According to MACE-MPA-0 (machine-learned potential), La2TiVO6 (P4/mmm) has an average volume per atom of 12.4 Å^3/atom.
At the LAK level, ilmenite-type TiMgO₃ shows an average volume per atom of 10.4 Å^3/atom. In experiments on it, the volume is 10.26 Å³/atom (diffraction).
At the RPBE level, NiSi₂ (Fm3̄m, cubic) shows an average volume per atom of 13.7 Å^3/atom. Experiment gives NiSi2 (Fm-3m) a volume of 13.17 Å³/atom (diffraction).
According to PET-OMAD-S (machine-learned potential), ordered Ta₀.₅Nb₀.₅P (Imm2, orthorhombic) has an average volume per atom of 15.5 Å^3/atom.